ordered PbZr0.5Ti0.5O3 in P4/mmm, #123 | PBEsol | calculated band gap 1.6 eV
ordered Zr0.5Ti0.5CoBi in P-4m2, #115, at the lattice parameters of ZrTiCo2Sb2 | r²SCAN | calculated smallest direct gap 1.156 eV
La5Pb3Br in P63/mcm, #193 | r²SCAN (remark: without LO-TO splitting) | top optical phonon 161 cm-1
ZrVC2 in R-3m, #166 | r²SCAN | density of states within about 0.2 eV of the Fermi level 0.435 states/eV per atom | mean Fermi velocity 4.157 10⁵ m/s
wurtzite CdS in P63mc, +4.5% shear strain between [0001] and [1-100] | CHGNet 0.3.0 (machine-learned potential) (remark: without LO-TO splitting) | top optical phonon 271 cm-1; vs experiment: CdS (F-43m): highest zone-centre phonon 246 cm⁻¹ (film, 4.1 nm, 100 K, in situ resonant Raman)
Nb2RuPt in P4/mmm | r²SCAN | energy of formation -0.4 eV/atom
baddeleyite-type TaNO | r²SCAN | lattice constant a 4.979 Å | lattice constant b 5.043 Å | lattice constant c 5.195 Å | density 10.89 g/cm³ | mean distance to the nearest neighbour 2.026 Å | β of the conventional cell 99.57 °; vs experiment: a = 4.968, b = 5.037, c = 5.185 Å (powder, on the paper's own axes)
ScGa2AlO6 in R3 | SCAN | calculated band gap 4.7 eV
B2 AlRu, at the lattice parameters of TiRu | PET-OMat-S (machine-learned potential) | longitudinal speed of sound in a polycrystal 5.783 km/s | transverse speed of sound in a polycrystal 3.222 km/s | elastic Debye temperature 436.8 K
Cu2InGaO4 in C2/m, +2% uniaxial strain along [001] | LAK | mean electron mass 0.49 m_e
ordered PbS0.75Se0.25 in Pmmm, #47, biaxially strained by -1.2% in the (001) plane | r²SCAN | volume 27 Å³/atom
Ga3AlN4 in P-43m | PBEsol | lowest optical phonon at the zone centre (negative if imaginary) 189.0 cm⁻¹ | mean electronic relative permittivity 5.513 | long-wavelength refractive index (mean over directions) 2.348 | birefringence (extraordinary less ordinary index) 0.000
Bi2ScAlO6 in P4/mmm, #123 | PBEsol | mean electron mass 0.16 m_e
SbVC2, sheet, -1.2% biaxial strain in its plane | PBEsol | calculated band gap 0.7 eV
MoZrCrN3 in P3m1, #156 | PBE (remark: not the ground state) | net moment 0.0 μB/atom
In3Ga2AlN6 in P3m1, +4.5% shear strain between [11-20] and [1-100] | PBEsol | calculated smallest direct gap 0.318 eV